DFT results

* Sr2MnS4 (I4/mmm, tetragonal): PET-OMat-S (machine-learned potential) formation energy -1.34 eV/atom
* Mo2S3 (P21/m), -2.4% biaxial strain in the (100) plane: PET-OMat-S (machine-learned potential) volume 16.1 Å³/atom [measured: unstrained Mo2S3 (P21/m): volume = 16.48 Å³/atom (diffraction)]
* AlB2N3 (Cm, monoclinic), ε_biax = -1.2% in the (001) plane: rev-vdW-DF2 longest distance from Al to its first shell of neighbours 1.951 Å, strain normal to the (001) plane 1.367 %
* Ni2FeCo (Pmm2, orthorhombic): GGA-PBE formation energy -0.01 eV/atom